Computed values

Within PBE0, AgCu2PTe4 (I-42m) is found to have a volume of 27.1 Å³ per atom. Pb5Se2I6 (C2/m) (cell parameters taken from Pb5S2I6) was studied in r2SCAN+rVV10 (remark: doubtful), where its hole mass (harmonic mean over directions) equals 0.660 m_e. Pt5Cu (P-62m) ([0001]–[1-100] shear strain: +3.6%) was studied in MACE-MPA-0 (machine-learned potential), where its energy relative to the unstrained cell equals 1.741 meV/atom and its shear stress equals 1.003 GPa. Within SCAN, a two-dimensional crystal of Sb4S3Se3 is found to have a mean electron effective mass of 0.22 electron masses. In2GaP3 (Immm) was studied in r2SCAN-L, where its density of states within about 0.2 eV of the Fermi level equals 0.546 states/eV per atom. LiLaAu2Zn2 (C2/m) was studied in HISS, where its density of states within about 0.2 eV of the Fermi level equals 0.445 states/eV per atom. In experiments on Co2B (I4/mcm), the ordered moment is 0.764 μB (for Co, saturation magnetization). Within AM05, Co2B (I4/mcm) (opposite spins on successive (001) layers) is found to have a density of states within about 0.4 eV of the Fermi level of 1.405 states/eV per atom and a largest spin moment on one atom of 0.396 μB. Within HSE06, Ru2As2TeSe (P-1) is found to have a volume of 18.5 Å³ per atom. Experimentally, MnSn2 (tetragonal, I4/mcm) has a formation enthalpy of -27.4 kJ/mol (298 K). MnSn2 (P4/mmm) was studied in RPA@PBEsol (remark: not the ground state; doubtful: it includes the strain energy of another functional's geometry), where its formation energy equals 0.11 eV per atom. MnOs6Ga (P-6m2) was studied in PBEsol, where its density of states within about 0.2 eV of the Fermi level equals 1.044 states/eV per atom. TaV3Pd4 (P-1) was studied in SG4 (remark: doubtful: it includes the strain energy of another functional's geometry), where its formation energy equals -0.22 eV per atom. LaCuPb (P63mc) ((10-10) biaxial strain, ε = -1.5%) was studied in vdW-DF-cx, where its density of states within about 0.2 eV of the Fermi level equals 0.204 states/eV per atom. Co3NiAl4 (P3m1) was studied in HSE06, where its net magnetic moment equals 0.66 μB per atom. Within r²SCAN, Y3Sc3Ga2N8 (R3m) is found to have a volume of 12.1 Å³ per atom. Ag3PSe4 (Pmn21) was studied in r²SCAN, where its computed band gap equals 0.83 eV. AlVO4 (Cmcm) was studied in TASK, where its hole mass (harmonic mean over directions) equals 2.091 m_e. CrAlF6 (P4/mmm) (P4/mmm configuration, 33% heteroatomic pairs) was studied in r²SCAN, where its computed band gap equals 1.71 eV. Within r²SCAN, Ir3Zn2 (R-3m) is found to have a density of states within about 0.2 eV of the Fermi level of 0.570 states/eV per atom. CoGaGe (Pnma) was studied in r²SCAN, where its volume equals 14.4 Å³ per atom. GaAl2P3 (P3m1) ([0001] axis strained uniaxially by -0.8%) was studied in MACE-MPA-0 (machine-learned potential), where its energy relative to the unstrained cell equals 0.604 meV/atom and its uniaxial stress, positive in tension equals -1.158 GPa. KZnAs (P63/mmc) was studied in HSE06, where its computed band gap equals 1.09 eV. MnFe2B4 (Immm) was studied in HSE06, where its net magnetic moment equals 1.01 μB per atom. FePt3Cu2 (P4/mmm) was studied in HSE06, where its lowest optical phonon at the zone centre (negative if imaginary) equals 86.67 cm⁻¹. Within PBEsol, HfZr2TiO8 (C222) ((010) biaxial strain, ε = +3%) is found to have a lowest optical phonon at the zone centre (negative if imaginary) of 78.03 cm⁻¹, a mean electronic relative permittivity of 4.933 and a long-wavelength refractive index (mean over directions) of 2.221.